DFT results

VCu3 in Fm-3m, #225
functional: HSE
cell volume per atom: 12 A^3/atom

SrNbAsO2 in P4/mmm
functional: DFT-LDA
cell volume per atom: 17 A^3/atom

TiAuAl in P63/mmc, #194
functional: PET-OMat-S (machine-learned potential)
cell volume per atom: 16 A^3/atom

15R-ZnS in R3m, -0.75% uniaxial strain along [0001]
functional: PET-OMat-S (machine-learned potential)
cell volume per atom: 20 A^3/atom
experiment: unstrained ZnS (15-layer polytype, R3m): volume 19.85 Å³/atom (diffraction)

InAl5PAs5 in P3m1, #156
functional: GGA-PBEsol
cell volume per atom: 23 A^3/atom

SnClI in Pnma, #62, -0.5% uniaxial strain along [010]
functional: rev-vdW-DF2
cell volume per atom: 31 A^3/atom

MnFe14Si in Cmmm, #65, +1.5% uniaxial strain along [100]
functional: GGA-PBEsol
cell volume per atom: 11 A^3/atom

Ga3Sn2 in R-3m
functional: r²SCAN
cell volume per atom: 22 A^3/atom

Y2LaScS6 in C2/m, #12
functional: SevenNet-0 (machine-learned potential)
cell volume per atom: 23 A^3/atom

VMo2PtSe8 in P2/m, #10
functional: r2SCAN+rVV10
cell volume per atom: 21 A^3/atom

CaOsN3 in Cmcm
functional: GGA-PBEsol
cell volume per atom: 13 A^3/atom

CdVF6 in Fm-3m, #225, no spin
functional: WC
cell volume per atom: 17 A^3/atom

Cr6SnP in Pm-3, #200
functional: HSEsol
cell volume per atom: 12 A^3/atom

Pb7S5Se2 in C2/m, #12, +3% biaxial strain in the (001) plane
functional: HSE
cell volume per atom: 28 A^3/atom

LaVNO in P4/mmm, #123
functional: PET-OMat-S (machine-learned potential)
cell volume per atom: 15 A^3/atom

CH4N2Se in P-421m
functional: SevenNet-0+D3(BJ) (machine-learned potential)
cell volume per atom: 13 A^3/atom